Crystal	Symmetry	Case	Theory	Remark	Computed band gap [eV]	expt.
(010)-oriented ditantalum pentoxide surface	Cmmm, No. 65	film thickness 13.1 Å	DFT-r2SCAN	-	1.38	bulk Ta2O5 (phase not stated): band gap 3.9 eV
ZnMg5O6	C2/m, No. 12	-	DFT-PBE	-	3.63	-
(11-20)-oriented aluminium monoxycarbide surface	P-6m2, No. 187	film thickness 8.6 Å	DFT-PBEsol	-	2.26	-
(10-10)-oriented WZ gallium monoarsenide surface	-	film thickness 13.7 Å	DFT-PBEsol	-	0.88	bulk GaAs (cubic, F-43m): band gap 1.4 eV (298 K)
BaNaCuO2	C2/c	-	DFT-PBE	-	1.78	-
SnZnAsP	Cc, No. 9	-	PBE0	-	1.75	-
Ge2ScGaTe5	P3m1, No. 156	-	DFT-HSE06	-	0.00	-
(010)-oriented Al6As4SbP surface	Cm, No. 8	film thickness 18.4 Å	PBEsol+D3(BJ)	-	0.77	-
Rh2Ru5	C2/m, No. 12	-	r²SCAN+SOC	-	0.00	-
(110)-oriented Ru2VY surface	P4/mmm, No. 123	film thickness 8.7 Å	DFT-PBE	-	0.00	-
WRuO4	Cmmm	(100) surface, 13.6 Å film	DFT-PBE	-	0.00	-
(11-20)-oriented AlGa2In2As5 surface	R3m, No. 160	film thickness 6.2 Å	AM05	-	0.37	-
(0001)-oriented rhombohedral diindium trioxide surface	-	film thickness 4.8 Å	DFT-HSE06	-	2.64	bulk In2O3 (corundum type, R-3c): band gap 3.0 eV (approximate)
ordered Sr0.5Ca0.5Te	P4/mmm, No. 123	-	PBEsol+D3(BJ)	-	1.62	-
diantimony tritelluride	R-3m, No. 166	free-standing 2D crystal, number of layers: 1	DFT (LDA)	-	0.69	bulk Sb2Te3 (tetradymite, R-3m): band gap 0.3 eV (298 K)
(010)-oriented ordered CdS0.75Se0.25 surface	Cm, No. 8	film thickness 4.2 Å	DFT-PBE	-	2.27	-
(001)-oriented wolframite indium orthotantalate surface	P2/c, No. 13	film thickness 7.8 Å	HSE06@PBE	-	4.34	-
β-gallium monoselenide	-	free-standing 2D crystal, 4L	PBE0@PBE	-	2.53	GaSe (P63/mmc): band gap 3.5 eV (film, doped, 1 layer, 77 K, scanning tunnelling spectroscopy)
ordered Al0.25Ga0.75P	P-43m, No. 215	-	HSE03	-	2.09	-
(010)-oriented AlIn2PAs2 surface	Cm, No. 8	film thickness 8.4 Å	rSCAN	-	1.57	-
InGaS2	R3m	sheet, 3 layers	PBE+D3(BJ)	doubtful	1.15	-
BN	Fmm2	sheet, 1 layer	GLLB-SC	-	7.89	BN (hexagonal, P63/mmc): band gap 5.9 eV (monolayer, 298 K, approximate value)
(100)-oriented orthorhombic zinc silicon nitride surface	Pna2_1, No. 33	film thickness 10.5 Å	HSE06@PBE	-	3.47	-
ε-titanium(II) hydride	-	-	DFT-PBEsol	-	0.00	TiH2 (phase not stated): band gap 0 eV (a metal, no gap)
PbAu2Ca2	P4/mbm, No. 127	-	PBE+D3	-	0.00	-
Al4In4Sc3YN12	P3m1, No. 156	-	DFT-r2SCAN	-	2.07	-
Sb2MnFeO6	R3, No. 146	-	DFT-PBEsol	not the ground state	0.00	-
(11-20)-oriented CdPbSSe surface	R3m, No. 160	film thickness 10.4 Å	DFT-HSE06	-	2.26	-
Ge	P63/mmc	(0001) surface, 5.0 Å film	DFT-PBEsol	-	0.00	-
zinc-blende SiGe	F-43m	(110) surface, 3.9 Å film, hydrogen-capped	DFT-r2SCAN	-	2.43	Si0.5Ge0.5 (alloy, amorphous): optical gap 1.43 eV (film, hydrogenated a-Si,Ge:H, about 50 at.% Ge, magnetron sputtered, Tauc plot)
CdMgSc6C2	Fm-3m, No. 225	-	vdW-DF-cx	-	0.00	-
(100)-oriented GaLaBaO4 surface	I4mm, No. 107	film thickness 6.0 Å	PBE0@PBE	-	3.24	-